cubic perovskite SrFeO3 [Pm-3m] was studied in HSE06, where its calculated band gap equals 0.00 eV. When SrFeO3 (Pm-3m) is measured, the band gap is 0.0 eV (film, ellipsometry).
the BiNSr2Zn(010) surface [P2_1/m, No. 11] (4.2 Å film) was studied in r2SCAN+D3(BJ)-ATM, where its calculated band gap equals 0.57 eV.
The (010) surface of Pb4SSeTe2 [Cm] (4.4 Å film) was studied in HSE06, where its calculated band gap equals 1.76 eV.
Within HSE06+D3(BJ), BaTl2O2 [R-3m] is found to have a calculated band gap of 2.38 eV.
Within HSE06, the RhScSi3(100) surface [Cmmm, No. 65] (5.9 Å film) is found to have a calculated band gap of 0.00 eV.
Within HSEsol, B3V [R-3m, No. 166] is found to have a calculated band gap of 0.00 eV.
Within PBEsol, the PdTi(110) surface [P4/mmm, No. 123] (21.7 Å film) is found to have a calculated band gap of 0.00 eV.
Within HSE06, AuSnAs [C2] is found to have a calculated band gap of 0.23 eV.